In experiments on PdSi (Pnma), the volume is 14.51 Å³/atom (diffraction). With AM05, we obtain for tetragonal PdSi (palladium monosilicide) [P4/nmm] an atomic volume of 13.8 Å3/atom.

Calculations on tetragonal CaNNi2Si2 [I4/mmm] with PBEsol yield an E_f of -0.85 eV per atom.